First-principles data

| Formula | Symmetry | Method | Theoretical Eg [eV] | experiment |
|---|---|---|---|---|
| Ca4PtAg2 | R-3m | DFT (r2SCAN) | 0.00 | - |
| RbBiSeS | R3m | hybrid DFT (HSE06) | 1.86 | - |
| Ba7PtB6O18 | R-3, rhombohedral | hybrid DFT (HSE06) | 4.30 | - |
| NpNa2SbTe4 | P2/m, monoclinic | hybrid DFT (HSE06) | 1.35 | - |
| PbHgLi2 | P4/mmm, tetragonal | hybrid DFT (HSE06) | 0.00 | - |
| Zr2AcLiN4 | Cmcm, orthorhombic | hybrid DFT (HSE06) | 0.88 | - |
| GeTeCl | P-1 | hybrid DFT (HSE06) | 0.56 | - |
| C10H16Br6In2P2 | Pm, monoclinic | hybrid DFT (HSE06) | 4.53 | - |
| K3Ca2TaO6 | C2/m | hybrid DFT (HSE06) | 5.66 | - |
| GaLu2SbO7 | Imma, orthorhombic | DFT (r2SCAN) | 3.28 | - |
| CsPbVBr6 | C2 | hybrid DFT (HSE06) | 2.19 | - |
| Al3Pt2MgCa2 | Cm, monoclinic | DFT (r2SCAN) | 0.00 | - |
| Ba6Bi2AsS | P21/c | r2SCAN+rVV10 | 0.00 | - |
| CoMgIO6 | P312, trigonal | hybrid DFT (HSE06) | 3.87 | - |
| Ta3I7 | Cmce, orthorhombic | hybrid DFT (HSE06) | 1.26 | - |
| MnFeCoGe | F-43m | hybrid DFT (HSE06) | 0.00 | band gap 0 eV (metallic, no gap) |
| Sn2PdSr2O8 | C2/m, monoclinic | hybrid DFT (HSE06) | 3.83 | - |
| C12H28N6NiO6 | P-1 | hybrid DFT (HSE06) | 3.59 | - |
| Rb2ThUN4 | P2/m | hybrid DFT (HSE06) | 2.39 | - |
| K2NaGdCl6 | Fm-3m | hybrid DFT (HSE06) | 6.19 | - |
| WFe2Ba3O9 | P-3m1, trigonal | hybrid DFT (HSE06) | 3.70 | - |
| AuIr4La2Ge3 | P-4m2, tetragonal | DFT (r2SCAN) | 0.00 | - |
| AlPt | C2/m, monoclinic | DFT (r2SCAN) | 0.00 | AlPt (P213): band gap 0 eV (a metal, no gap) |
| C10H10Cl2Cr2N2O6 | P21/c, monoclinic | hybrid DFT (HSE06) | 3.89 | - |